Calculated properties

When NaTl (Fd-3m) is calculated with PBE+D3(BJ), the density of states within about 0.2 eV of the Fermi level is 0.330 states/eV per atom and the mean Fermi velocity is 7.101 10⁵ m/s.
When a neutral Y antisite on the In site (Y_In) in In1 N4 Y3 (Pmmm) (pure-element reservoirs, 32-atom supercell) is calculated with MACE-MPA-0 (machine-learned potential), the formation energy is -4.14 eV.
We ran DFT-r2SCAN on a (110)-oriented surface of cubic lutetium dihydride (slab thickness = 7.0 Å) and found that its density of states within about 0.2 eV of the Fermi level is 0.233 states/eV per atom.
When Cd1 Mg2 O4 Zn1 (P3m1) is calculated with DFT-PBE, the calculated band gap is 0.98 eV.
When a Zr atom occupying a Hf lattice site (Zr_Hf) in Hf2 Pd1 (I4/mmm) (Zr doping level: 25%) is calculated with MS2, the density of states within about 0.4 eV of the Fermi level is 0.665 states/eV per atom.
We ran optB86b-vdW on a nanosheet of aluminum oxychloride (Pmmn) (3-layer-thick film) and found that its electron affinity is 2.01 eV.
When a (001)-oriented surface of fcc ruthenium (slab thickness = 5.6 Å) is calculated with DFT (LDA), the density of states within about 0.2 eV of the Fermi level is 1.689 states/eV per atom.
We ran PW91 on Mg1 O4 Zn3 (P3m1) and found that its calculated widest gap near the Fermi level is 1.274 eV and its calculated gap between filled and empty levels is 1.274 eV. In the lab, Mg0.25Zn0.75O (alloy, wurtzite, P63mc) shows a band gap of 3.8 eV (film, 300 K, optical absorption).